Computed values

the (010) GaAlN2 surface in Pmc21, orthorhombic (5.4 Å thick film) was studied in GGA-PBE, where its theoretical band gap equals 2.31 eV. An As dopant on a S site (site 1 of 5) in a sheet of Hf2Zr3S10 (doped with 5% arsenic) was studied in GGA-PBE (remark: doubtful), where its net spin moment of the cell equals 0.333 μB and its largest spin moment on one atom equals 0.079 μB. The (110) surface of rock-salt ZrC in Fm-3m (9.9 Å film) was studied in GGA-PBE, where its density of states within about 0.2 eV of the Fermi level equals 0.328 states/eV per atom. AgPAsI in Pmm2 was studied in GGA-PBEsol, where its density of states within about 0.4 eV of the Fermi level equals 0.357 states/eV per atom. Within GGA-PBEsol, monoclinic InGaO3 in C2/m, monoclinic is found to have a volume of 12.3 Å³ per atom. As measured, InGaO3 (P63/mmc) has a volume of 11.42 Å³/atom (diffraction). O3-NaCrO2 in R-3m was studied in SCAN (remark: not the ground state), where its theoretical widest gap near the Fermi level equals 2.580 eV and its theoretical gap between filled and empty levels equals 2.580 eV. Within GGA-PBEsol, barium titanium oxide (BaTiO3) in Pmm2, orthorhombic (ε_biaxial = -3%, strain plane (100)) is found to have a lattice constant a of 3.844 Å, a lattice constant b of 4.048 Å and a lattice constant c of 3.939 Å. the (11-20) Ag2PdSn surface in P3m1, trigonal (4.6 Å thick film) was studied in r²SCAN, where its theoretical band gap equals 0.00 eV. Within LDA, a Zn dopant on a Si site in CaF2-type cobalt disilicide (1/16 substitution) (remark: doubtful: it includes the strain energy of another functional's geometry) is found to have a substitution energy of 1.27 eV. The (010) surface of Zn4S3Se in Cm (3.8 Å film) was studied in LDA, where its electron affinity equals 3.17 eV. Within r2SCAN+D4, a sheet of Al5InTeSe3S2 (remark: doubtful: the cell and its end members may not have kept one structure) is found to have an energy of mixing from In6TeSe3S2 and Al6TeSe3S2 as such sheets of -0.526 meV/atom. Within PET-OMat-S (machine-learned potential), Ni12AlGaSi2 in I4/mmm is found to have an energy of formation of -0.41 eV per atom. Within GGA-PBEsol, Au2Cu2In3Sn in P3m1, trigonal (remark: doubtful: the cell and its end members may not have kept one structure) is found to have an energy of mixing from AuCuSn2 and AuCuIn2 in the P-3m1 structure of -3.300 meV/atom. A Ge dopant on a N site in nitratine (nitrate of soda) (doped with 12.5% germanium) was studied in GGA-PBEsol, where its net spin moment of the cell equals 0.999 μB and its largest spin moment on one atom equals 0.168 μB. The (101) surface of Na2Au in I4/mcm (11.0 Å film) was studied in SevenNet-l3i5 (machine-learned potential), where its surface energy equals 0.15 J/m². Within PET-OMat-S (machine-learned potential), Fe2Ni3 in C2/m, monoclinic (remark: without LO-TO splitting) is found to have a top optical phonon of 283 cm⁻¹. A neutral Si vacancy in Mg2SnSiN4 in I-4 (40-atom cell, from the pure elements) was studied in GGA-PBEsol (remark: doubtful: it includes the strain energy of another functional's geometry), where its defect formation energy equals 11.85 eV. the (100) Ca2Pd2Ge surface in Fdd2, orthorhombic (4.9 Å thick film) was studied in GGA-PBEsol, where its mean distance to the nearest neighbour equals 2.620 Å, its distance between the film's outermost nuclei equals 4.112 Å and its shortest distance between two atoms equals 2.434 Å. A Sc dopant on a Hf site in HfTi3Si4 in Pm, monoclinic (1/4 substitution) was studied in PET-OMAD-S (machine-learned potential), where its substitution energy equals 0.06 eV. Within BLYP, L12 Pt3Fe in Pm-3m, cubic is found to have a largest spin moment on one atom of 3.077 μB. When it is measured, the ordered moment is 3.3 μB (Cu3Au type, for Fe, atomically ordered, neutron diffraction). the (11-20) CdMgS2 surface in P3m1, trigonal (6.1 Å thick film) was studied in GGA-PBEsol, where its mean distance to the nearest neighbour equals 2.418 Å, its distance between the film's outermost nuclei equals 4.426 Å and its shortest distance between two atoms equals 2.374 Å. Lu3AlO6 in Cm, monoclinic was studied in GGA-PBEsol, where its mean electron mass equals 0.40 electron masses. Within GGA-PBEsol, an Al dopant on a Ge site (site 3 of 9) in SnGe3 in P3m1, trigonal (1/27 substitution) is found to have a substitution energy of 0.02 eV. Within WC, the (010) surface of CsBaI3 in Pnma (10.5 Å film) is found to have a surface energy of 0.23 J/m². Within LDA, the (11-20) surface of InAl2N2As in P3m1 (7.0 Å film) is found to have an electron affinity of 4.66 eV. Within GGA-PBEsol, an ultrathin sheet of GeSb2SeTe3 (remark: doubtful) is found to have an electron affinity of 4.15 eV. the (100) Pd3Ag surface in I4/mmm, tetragonal (5.8 Å thick film) was studied in PET-OMat-S (machine-learned potential), where its surface energy equals 1.37 J/m². Within GGA-PBEsol, a Hf dopant on a Nb site (site 5 of 6) in TiNb3C2N2 in P3m1, trigonal (doped with 5.56% hafnium) is found to have a density of states within about 0.4 eV of the Fermi level of 0.534 states/eV per atom. Within vdW-DF2, Sn3PbSe2Te2 in I4/mmm, tetragonal (remark: doubtful: it includes the strain energy of another functional's geometry) is found to have an energy of mixing from Pb2SeTe and Sn2SeTe in the P4/mmm structure of -8.309 meV/atom. the (11-20) TaNbC2 surface in P-6m2, hexagonal (4.7 Å thick film) was studied in PW91, where its density of states within about 0.2 eV of the Fermi level equals 0.809 states/eV per atom. Within GGA-PBEsol, a film with its surfaces parallel to the (010) planes of NiCu2 (around 7 angstroms thick, outermost copper swapped out for silver) is found to have a net moment of 0.00 μB per atom. The neutral Ga vacancy (site 2 of 2) in Al3InGa2N6 in P1, triclinic (36-site supercell) was studied in HSEsol, where its theoretical widest gap near the Fermi level equals 1.355 eV, its theoretical gap between filled and empty levels equals 0.365 eV, its net spin moment of the cell equals 3 μB and its largest spin moment on one atom equals 0.520 μB.